First-principles data

crystal; symmetry; system; theory; remark; result; measured
Co3Ag2Cu; C2/m; constrained to the Co3Ag2Al lattice; rev-vdW-DF2; -; net spin moment 0.81 μB/atom; -
CsCl-type NiMn; -; -; DFT (r2SCAN); -; "a-axis length 2.920 Å; density 7.576 g/cc; average nearest-neighbour interatomic distance 2.529 Å; mean interatomic distance between nickel and its 8 nearest neighbouring atoms 2.529 Å"; a = 2.98 Å (diffraction)
In3PAsBi; Imm2; -; DFT (r2SCAN); -; ΔH_f -0.22 eV per atom; -
Ag; Fm-3m; -; SCAN; -; "electronic DOS in a window of about ±0.2 eV centered on the Fermi energy 0.254 states/eV per atom; average v_F 14.77 10⁵ m/s; Drude ħω_p (rms average over x, y and z) 9.375 eV; mean ρ_0 × λ over crystal directions 8.414 10⁻¹⁶ Ω m²"; plasma energy 9.01 eV (Drude fit by eye to infrared optical constants)
CdYAsSe; R3m; -; TPSS; -; ΔH_f -0.84 eV per atom; -
CuInAu2Sn2; R3m; -; HSEsol; -; cell volume per atom 21.5 Å³/atom; -
P4SeTe5; C2/m; -; DFT (LDA); -; ΔH_f 0.15 eV per atom; -
Fr2NaGaCl5F; I4mm; -; r²SCAN+D3(BJ)-ATM; -; static dielectric constant 8.6; -
Au3GaAlSb5; R3m; -; AM05; doubtful: it includes the strain energy of another functional's geometry; ΔH_f 0.08 eV per atom; -
Ni3In; P63/mmc; -2.4% uniaxial strain along [1-100]; PET-OMat-S (machine-learned potential); -; frequency of the lowest Γ-point optical mode (negative values denote imaginary frequencies) 81.19 1/cm; -
TiTaWRh; F-43m; -; DFT-PBEsol; -; cell volume per atom 15.5 Å³/atom; -
AuPdSb; P2_13; -; hybrid DFT (HSE06); doubtful; electronic DOS in a window of about ±0.4 eV centered on the Fermi energy 0.340 states/eV per atom; -
NbTaMo4; Cmm2; -; DFT-PBEsol; -; "electronic DOS in a window of about ±0.2 eV centered on the Fermi energy 0.544 states/eV per atom; polycrystalline shear modulus in the Voigt-Reuss-Hill approximation 101.7 GPa; Young's modulus (Voigt–Reuss–Hill average) 268.8 GPa; Drude ħω_p (rms average over x, y and z) 7.301 eV; mean ρ_0 × λ over crystal directions 7.696 10⁻¹⁶ Ω m²; isotropic Poisson ratio (VRH) 0.322"; -
palmierite-type Sr3V2O8; -; under biaxial strain of -1.2% in the (0001) plane; hybrid DFT (HSE06); -; theoretical band gap E_g 5.30 eV; unstrained Sr3V2O8 (R-3m): band gap 3.45 eV (powder, 295 K, UV-visible diffuse reflectance)
Y2Pt2In; Immm; -; DFT (r2SCAN); -; "electron-phonon coupling constant λ 0.481; mean free path of electrons at room temperature 6.224 nm"; -
Sn3Ge2Te10; P-3m1; -; rVV10; -; cell volume per atom 31.5 Å³/atom; -